InSb (space group F-43m), same cell size and shape as GaSb
functional: GGA-PBE
ν<sub>H</sub>: 0.404
longitudinal sound velocity v<sub>l</sub> (polycrystalline): 4.107 km s⁻¹
polycrystalline shear wave velocity: 1.647 km s⁻¹
Debye temperature Θ<sub>D</sub> from the average sound velocity: 178.7 K
measured: unstrained InSb (sphalerite, F-43m): Poisson's ratio = 0.27; unstrained InSb (zincblende, F-43m): Debye temperature = 203 K (300 K)

monoclinic HfO2 (space group P21/c), -2.25% biaxial strain in the (001) plane
functional: MACE-MPA-0 (machine-learned potential)
strain energy per atom: 14.68 meV atom⁻¹
mean biaxial stress (tension positive): -8.995 GPa

alpha-quartz SiO2 (space group P3221)
functional: GGA-PBE
remark: doubtful: it includes the strain energy of another functional's geometry
energy difference ΔE with respect to the Cmce phase: -3.58 meV atom⁻¹

VWCN (space group R3m), +2% uniaxial strain along [0001]
functional: r²SCAN
average DOS within approximately ±0.2 eV of the Fermi level: 0.409 states/eV per atom
average Fermi velocity: 4.751 10⁵ m/s
strain energy per atom: 4.167 meV atom⁻¹
longitudinal stress in uniaxial tension (+) or compression (−): 6.890 GPa

Mo<sub>3</sub>WS<sub>3</sub>Se<sub>5</sub> (space group Pm)
functional: r2SCAN+rVV10
calculated band gap E<sub>g</sub>: 0.8 eV

MnAu (space group C2/m), -1.5% biaxial strain in the (100) plane
functional: GGA-PBEsol
lattice parameter a: 4.894 Å
unit cell dimension b: 2.889 Å
ρ<sub>calc</sub>: 13.66 g/cm3
average nearest-neighbor distance: 2.718 Å
d<sub>min</sub>(Au–first shell): 2.718 Å
first-shell Au bond distance (max.): 2.889 Å

Al<sub>2</sub>YLaO<sub>6</sub> (space group Imm2)
functional: GGA-PBE
mean atomic volume: 11 Å3/atom

TiHf<sub>2</sub>SiO<sub>8</sub> (space group I-4m2)
functional: RPBE
calculated band gap E<sub>g</sub>: 3.8 eV

omega-phase Ti
functional: PET-MAD-S 1.6 (machine-learned potential)
single-crystal elastic constant C44: 50.23 GPa
ν<sub>H</sub>: 0.271
longitudinal sound velocity v<sub>l</sub> (polycrystalline): 6.194 km s⁻¹
polycrystalline shear wave velocity: 3.472 km s⁻¹
Debye temperature Θ<sub>D</sub> from the average sound velocity: 446.3 K
measured: C44 = 70.5 GPa (300 K, measured polycrystal stiffness); Ti (P63/mmc): Poisson's ratio = 0.31 (polycrystal, 298 K), longitudinal speed of sound = 6130 m/s (293 K); Ti (phase not stated): transverse speed of sound = 3125 m/s (polycrystal, 293 K, isotropic, unbounded solid), Debye temperature = 420 K (calorimetric, from low-temperature heat capacity)

AlInSc<sub>2</sub>N<sub>4</sub> (space group Cm), under 10 GPa
functional: RPBE
calculated band gap E<sub>g</sub>: 1.3 eV

Ru<sub>2</sub>SnPb<sub>3</sub>O<sub>9</sub> (space group P4/mmm)
functional: MACE-MPA-0 (machine-learned potential)
lowest ω<sub>opt</sub>(Γ) (< 0 if imaginary): -81.84 cm^-1

Ti<sub>2</sub>SrBaO<sub>6</sub> (space group P4/mmm), under biaxial strain of -1.2% in the (100) plane
functional: GGA-PBE
mean atomic volume: 12 Å3/atom

Al3O4 (space group Imma)
functional: RPBE
average DOS within approximately ±0.4 eV of the Fermi level: 0.175 states/eV per atom

AgFe<sub>3</sub>Mn<sub>4</sub>O<sub>12</sub> (space group Im-3)
functional: PBE+U
lattice parameter a: 7.456 Å

cubic LaCoO3 (space group Pm-3m)
functional: GGA-PBEsol
net magnetization: 0.3 μ_B/atom
measured: LaCoO3 (phase not stated): saturation moment per atom = 0.14 μB (epitaxial film under tensile strain)

Ir3Co2Al5 (space group C2/m)
functional: GGA-PBE
mean atomic volume: 13 Å3/atom